Calculated properties

When alpha-quartz GeO2 in P3221 is calculated with GGA-PBEsol, the lattice parameter a is 4.988 Å, the unit-cell edge length c is 5.691 Å, the ρ is 4.251 g/cm³ and the mean nearest-neighbour distance is 1.752 Å. As measured, it has a = 4.987, c = 5.652 Å (α-quartz type, 299 K) and a density of 4.25 g/cm³ (hexagonal, 298 K).

When AgO in P42/mmc (-0.75% biaxial strain in the (001) plane) is calculated with GGA-PBEsol, the mean atomic volume is 14.2 A^3/atom. Measurements on unstrained AgO (C2/c) find a volume of 13.33 Å³/atom (diffraction).

We ran rev-vdW-DF2 on GaN in Fmm2 and found that its mean atomic volume is 13.8 A^3/atom. When GaN (P63mc) is measured, the volume is 11.52 Å³/atom (diffraction).

We ran Stillinger-Weber (force field) on ZnS in P63mc (uniaxial ε_[0001] = +1.5%, ε_⊥ = 0) and found that its strain energy E_s is 1.396 meV per atom and its axial stress under uniaxial loading (tensile positive) is 1.485 GPa.

When ordered W0.25Mo0.75Se1.5Te0.5 in P3m1 (uniaxial [1-100] strain of +2%) is calculated with optB88-vdW, the electron band mass is 0.77 m_e.

When PbAl2SnO6 in I-42m is calculated with DFT-LDA, the mean atomic volume is 10.3 A^3/atom.

When NiB in P63/mmc is calculated with RPBE, the density of electronic states g(E) within roughly 0.2 eV on either side of the Fermi level is 0.565 states/eV per atom and the mean Fermi velocity ⟨v_F⟩ is 3.737 10⁵ m/s.

When SiGe2N4 in P21/m is calculated with GGA-PBEsol, the hole eff. mass (directional harmonic avg.) is 1.357 m_e.